r2SCAN gives chalcopyrite CuSe2Tl a heat of formation of -0.30 eV per atom. In the lab, it shows a formation enthalpy of -97.91 kJ/mol, or -0.2537 eV/atom (298 K, EMF with Cu4RbCl3I2 solid electrolyte).
r2SCAN gives F3Rb [R-3m] a heat of formation of -1.56 eV per atom.
r2SCAN predicts that B2LiNaO4 [R3] has a heat of formation of -2.45 eV per atom.
r2SCAN predicts that MoN2Ti [P63/mmc] has a heat of formation of -1.04 eV per atom.
r²SCAN+rVV10 predicts that Br2IIn3 [Cmcm] has a heat of formation of -0.66 eV per atom.
r²SCAN+rVV10 predicts that In2N [P3m1] has a heat of formation of -0.04 eV per atom.
r2SCAN gives As2LaLi2Na [P-3m1] a heat of formation of -1.13 eV per atom.
r²SCAN+rVV10 predicts that BiBr [Cmcm] has a heat of formation of -0.46 eV per atom.
r²SCAN+rVV10 gives CsYSCl2 [P4/mmm] a heat of formation of -2.41 eV per atom.
r²SCAN+rVV10 gives Cu2S4TaTl [Ama2] a heat of formation of -0.74 eV per atom.
rev-vdW-DF2 gives F6Hg3Ta [P-31m] a heat of formation of -2.28 eV per atom.
r2SCAN gives Al2Zr [Fd-3m] a heat of formation of -0.60 eV per atom. In experiments on Al2Zr (C14 Laves, MgZn2 type (hP12), P63/mmc), the formation enthalpy is -168.9 kJ/mol (298 K, solution calorimetry in liquid Al).
r2SCAN predicts that Au2Na [Fd-3m] has a heat of formation of -0.40 eV per atom.
r²SCAN+rVV10 predicts that As6Re3Sn [R-3m] has a heat of formation of -0.09 eV per atom.
rev-vdW-DF2 gives ClLaTe [P4/nmm] a heat of formation of -2.12 eV per atom.
r2SCAN gives KNb3O8 [Cmcm] a heat of formation of -2.85 eV per atom.